CuAl (space group C2/m), (310) facet, outer planes as cut: Cu/Cu/Al/Cu at depths of 0.0/0.3/0.5/0.8 Å, axes: 12.1 × 4.1 × 6.9 Å
functional: r²SCAN+rVV10//rev-vdW-DF2
remark: not checked against measurements
work function: 4.59 eV

PtSi (space group Pnma), (111) facet, outer planes as cut: Si/Pt/Pt/Si at depths of 0.0/0.8/1.1/1.9 Å, axes: 5.7 × 3.6 × 6.0 Å
functional: r²SCAN+rVV10//rev-vdW-DF2
remark: not checked against measurements; the surface reconstructs far from this termination
work function: 5.01 eV
measured: PtSi (Pnma): work function = 4.97 eV

NiSi (space group Pnma), (101) facet, outer planes as cut: Ni/Ni/Si/Si at depths of 0.0/0.1/0.2/0.8 Å, axes: 5.2 × 3.4 × 5.6 Å
functional: optB88-vdW//rev-vdW-DF2
remark: not checked against measurements
work function: 4.98 eV
measured: NiSi (Pnma): work function = 4.84 eV

TaSi₂ (space group P6₄22), (112̄1) facet, outer planes as cut: Si/TaSi/Si/TaSi at depths of 0.0/0.1/1.5/1.6 Å
functional: r²SCAN+rVV10//rev-vdW-DF2
remark: not checked against measurements
work function: 4.45 eV
measured: TaSi2 (P6222): work function = 4.71 eV (298 K)

Pd₂Si (space group P6̄2m), (101̄1) facet, outer planes as cut: PdSi/Si/Pd/Pd at depths of 0.0/0.5/0.7/1.2 Å
functional: optB88-vdW//rev-vdW-DF2
remark: not checked against measurements
work function: 4.94 eV
measured: Pd2Si (P-62m): work function = 5.1 eV (approximate mid-value of reported values)

Mo₅Si₃ (space group I4/mcm), (100) facet, outer planes as cut: Mo2/Si2/Mo2/Mo2 at depths of 0.0/0.9/1.4/1.9 Å, axes: 9.7 × 9.7 × 4.9 Å
functional: r²SCAN+rVV10//rev-vdW-DF2
remark: not checked against measurements
work function: 4.02 eV

two layers of pseudomorphic Rh on Cu(111)
functional: r²SCAN+rVV10
remark: the slab's magnetism may be an artefact; the added element's arrangement is assumed
work function: 5.29 eV

Ni₂Si (space group Pnma), (001) facet, outer planes as cut: Ni/Si/Ni/Ni at depths of 0.0/0.4/1.0/1.7 Å, axes: 5.0 × 3.7 × 7.0 Å
functional: optB88-vdW//rev-vdW-DF2
remark: not checked against measurements
work function: 4.73 eV
measured: Ni2Si (Pnma): work function = 4.9 eV

W (space group Im-3m), (5 4 -1) surface, unreconstructed, vicinal to (110)
functional: r²SCAN+rVV10 on rescaled PBEsol geometries
remark: not checked against measurements
work function: 4.75 eV

RhSi (space group Pnma), (201) surface, outer planes as cut: RhSi/Rh/Si/Si at depths of 0.0/0.3/0.6/1.0 Å, axes: 5.6 × 3.1 × 6.4 Å
functional: r²SCAN+rVV10//rev-vdW-DF2
remark: not checked against measurements
work function: 4.60 eV

WSi2 (space group I4/mmm), (101) surface, outer planes as cut: Si/W/Si/Si at depths of 0.0/1.0/2.0/3.0 Å, axes: 3.2 × 3.2 × 7.9 Å
functional: r²SCAN+rVV10//rev-vdW-DF2
remark: not checked against measurements
work function: 5.17 eV
measured: WSi2 (I4/mmm): work function = 4.7 eV (300 K)

CoSi2 (space group Fm-3m), (311) surface, outer planes as cut: Si/Co/Si/Si at depths of 0.0/0.4/0.8/1.6 Å
functional: RPBE//rev-vdW-DF2
remark: not checked against measurements
work function: 4.76 eV
measured: CoSi2 (Fm-3m): work function = 4.77 eV (photoemission in ultrahigh vacuum)

Co(0001) with Zr in a quarter of its top layer
functional: RPBE
remark: the added element's arrangement is assumed
work function: 3.35 eV

Mo (space group Im3̄m), (9 9 2̄) face, non-reconstructed, misoriented from the (110) plane
functional: PBEsol
remark: not checked against measurements
work function: 4.45 eV

ZrAl₃ (space group I4/mmm), (103) facet, outer planes as cut: Al/Al/Zr/Al at depths of 0.0/0.4/0.8/1.2 Å, axes: 4.0 × 4.0 × 17.3 Å
functional: rev-vdW-DF2
remark: not checked against measurements
work function: 3.94 eV
measured: ZrAl3 (phase not stated): work function = 3.31 eV (1400 K, approximate)

Ru (space group P6₃/mmc), (303̄2) facet, vicinal, unreconstructed, terrace plane: (101̄1), terrace termination: short d12, edge termination: 2nd lowest PBEsol energy, min. CN: 6 (Ru)
functional: r²SCAN+rVV10 on rescaled PBEsol geometries
remark: not checked against measurements; run without spin, though a magnetic state lies lower
work function: 4.72 eV
measured: Ru (hcp, P63/mmc): work function = 4.8 eV (polycrystal)

Rh₂Si (space group Pnma), (100) facet, outer planes as cut: Si/Rh/Rh/Rh at depths of 0.0/0.3/1.1/1.3 Å, axes: 5.5 × 3.9 × 7.4 Å
functional: optB88-vdW//rev-vdW-DF2
remark: not checked against measurements
work function: 4.95 eV

NiSi₂ (space group Fm3̄m), (111) facet, outer planes as cut: Ni/Si/Si/Ni at depths of 0.0/0.8/2.4/3.1 Å
functional: r²SCAN+rVV10//rev-vdW-DF2
remark: not checked against measurements
work function: 4.25 eV
measured: NiSi2 (Fm-3m): work function = 5.03 eV

Ni2Al3 (space group P-3m1), (02-21) surface, outer planes as cut: Ni/Ni/Al/Al2 at depths of 0.0/0.1/0.8/0.9 Å, axes: 4.0 × 4.0 × 4.9 Å
functional: optB88-vdW//rev-vdW-DF2
remark: not checked against measurements
work function: 4.58 eV

Ir(111) with 1/4 ML of substitutional Zr in the topmost layer
functional: RPBE
remark: the added element's arrangement is assumed
work function: 4.52 eV

Al (space group Fm-3m), (11 -1 1) surface, unreconstructed, vicinal to (100)
functional: r²SCAN+rVV10 on rescaled PBEsol geometries
remark: not checked against measurements
work function: 4.35 eV

(110) surface of Rh
functional: PBEsol
work function: 4.78 eV

Al3Ta (space group I4/mmm), (213) surface, outer planes as cut: Ta/Al/Al/Al at depths of 0.0/0.4/0.7/1.1 Å, axes: 3.8 × 3.8 × 8.6 Å
functional: rev-vdW-DF2
remark: not checked against measurements
work function: 4.12 eV
measured: Al3Ta (phase not stated): work function = 3 eV (1500 K, approximate)

CoSi (space group P2₁3), (210) facet, outer planes as cut: CoSi/CoSi/CoSi/Si at depths of 0.0/1.4/1.6/1.7 Å
functional: rev-vdW-DF2
remark: not checked against measurements
work function: 4.62 eV
measured: CoSi (P213): work function = 4.87 eV (polycrystal)

(110) surface of Pd
functional: r²SCAN+rVV10
remark: the slab's magnetism may be an artefact
work function: 4.85 eV

NbSi₂ (space group P6₄22), (101̄0) facet, outer planes as cut: Si/Si2/Nb/Si2 at depths of 0.0/0.7/1.3/2.0 Å
functional: rev-vdW-DF2
remark: not checked against measurements
work function: 4.82 eV
measured: NbSi2 (P6222): work function = 4.18 eV (298 K)

NiAl (space group Pm-3m), (401) surface, unreconstructed, vicinal to Al-ended (100), lowest-energy edge termination in PBEsol at midway chemical potentials, whose least coordinated atom is Al with 8 neighbours, with 0.5 fewer Al atoms per period than the crystal and its terraces would have
functional: PBEsol
remark: not checked against measurements
work function: 4.20 eV
measured: NiAl (CsCl structure (B2), Pm-3m): work function = 4.81 eV ((110) face, photoemission low-energy cutoff)

RuAl (space group Pm-3m), (210) surface, unreconstructed, vicinal to (110), lowest-energy edge termination in PBEsol at midway chemical potentials, whose least coordinated atom is Al with 8 neighbours, with 0.5 more Al atoms per period than the crystal and its terraces would have
functional: PBEsol
remark: not checked against measurements
work function: 4.35 eV

PtAl₂ (space group Fm3̄m), (331) facet, outer planes as cut: Al/Al/Pt/Al at depths of 0.0/0.7/1.0/1.4 Å
functional: optB88-vdW//rev-vdW-DF2
remark: not checked against measurements; the surface reconstructs far from this termination
work function: 4.28 eV

MoSi₂ (space group I4/mmm), (211) facet, outer planes as cut: Si/Mo/Si/Si at depths of 0.0/0.5/0.9/1.4 Å, axes: 3.2 × 3.2 × 7.9 Å
functional: RPBE//rev-vdW-DF2
remark: not checked against measurements
work function: 4.38 eV
measured: MoSi2 (I4/mmm): work function = 4.73 eV

NbAl3 (space group I4/mmm), (213) surface, outer planes as cut: Al/Nb/Al/Al at depths of 0.0/0.4/0.7/1.1 Å, axes: 3.8 × 3.8 × 8.6 Å
functional: rev-vdW-DF2
remark: not checked against measurements
work function: 4.37 eV

TiSi (space group Pnma), (111) facet, outer planes as cut: Ti/Si/Ti/Si at depths of 0.0/0.3/0.4/1.0 Å, axes: 6.5 × 3.6 × 5.0 Å
functional: r²SCAN+rVV10//rev-vdW-DF2
remark: not checked against measurements
work function: 3.83 eV